Nd2SbTe3 in Pccm, No. 49 | r²SCAN+rVV10 | cell volume per atom: 30.1 Å3/atom
Sr2Hg2PbBi in P3m1 | r²SCAN with spin-orbit coupling | average band spin splitting at the Fermi energy calculated with r2SCAN: 193 meV
AlN in P6_3/mmc, No. 194 | DD-r²SCANH | energy by which the lowest direct gap exceeds the band gap with the DD-r2SCANH functional: 0.38 eV
BePdPt in P4/mmm, No. 123 | r2SCAN | cell volume per atom: 12.5 Å3/atom
NaSe2Zr in R-3m, No. 166 | r²SCAN+rVV10 | majority-minus-minority spin polarisation of the current: 0.0 % | RMS Fermi velocity vF,rms: 5.37 10⁵ m/s | smallest principal value of the plasma frequency tensor: 1.27 eV | ρλ: 19.3 10⁻¹⁶ Ω m² | ρ0λ along the optimal transport axis: 13.4 10⁻¹⁶ Ω m² | resistivity–mean free path product along the least favorable axis: 160.6 10⁻¹⁶ Ω m²
K2PdTe2 in Immm | r²SCAN+rVV10 (remark: without LO-TO splitting) | highest phonon wavenumber at q = 0 (without LO–TO splitting): 197 cm⁻¹
Ca2N2Ni in I4/mmm, No. 139 | r²SCAN+rVV10 | cell volume per atom: 15.1 Å3/atom [experimental value: volume = 15.56 Å³/atom (297 K, diffraction)]
CdH3Rh in Pm-3m, No. 221 | r2SCAN | ρ: 8.19 g cm⁻³ | cohesive energy Ec: 2.71 eV atom⁻¹ | density of states at the Fermi level: 0.125 per eV per atom
Ca2NbO6Sc in R3, No. 146 | at 0 K, LDA | largest clamped electro-optic coefficient: 9.70 pm/V | largest product of refractive index cubed and clamped Pockels coefficient: 99.1 pm/V | maximum clamped n³r/ε (ε along the applied field): 3.81 pm/V
Bi2CaPb in P4/mmm, No. 123 | r²SCAN+rVV10 | heat of formation: -0.44 eV atom⁻¹
CaN2Sn2 in P-3m1, No. 164 | PBEsol | theoretical min. direct gap: 1.12 eV
BeH4N2 in Ibam, No. 72 | HSE06 | theoretical min. direct gap: 4.73 eV
Ba8HfO24Sn7 in R-3m, No. 166 | r2SCAN | mh* along the heaviest direction: 2.43 m_0 | VB1–VB2 splitting at the VBM: 0.00 eV | smallest vertical gap to the next band up among states near the conduction band edge: 0.87 eV | minimum energy spacing between the highest and second-highest valence bands near the band edge: 0.00 eV | abs(Ec↑ − Ec↓): 0.00 eV | depth of the highest opposite-spin valence state below the valence band maximum: 0.00 eV
BaC4O4 in C2/m, No. 12 | r²SCAN, of the electrons alone, at long wavelengths | RI: 1.748 | n_max − n_min: 0.395
Hg2NaSr in P4/nmm, No. 129 | r2SCAN | solar absorptance of a flat surface: 27 % | −ε1/ε2 at 800 nm: 2.82 | 800 nm reflectivity: 85 % | luminous transmittance in daylight (10 nm film): 61 % | polarization contrast in reflectance at 800 nm: 10 points | plasma frequency anisotropy ωp,mid/ωp,max along the principal axes: 1
half-Heusler TaCoSn in F-43m | r2SCAN | ρ: 11.48 g cm⁻³ | energy relative to competing phases: -110 meV per atom | cohesive energy Ec: 5.56 eV atom⁻¹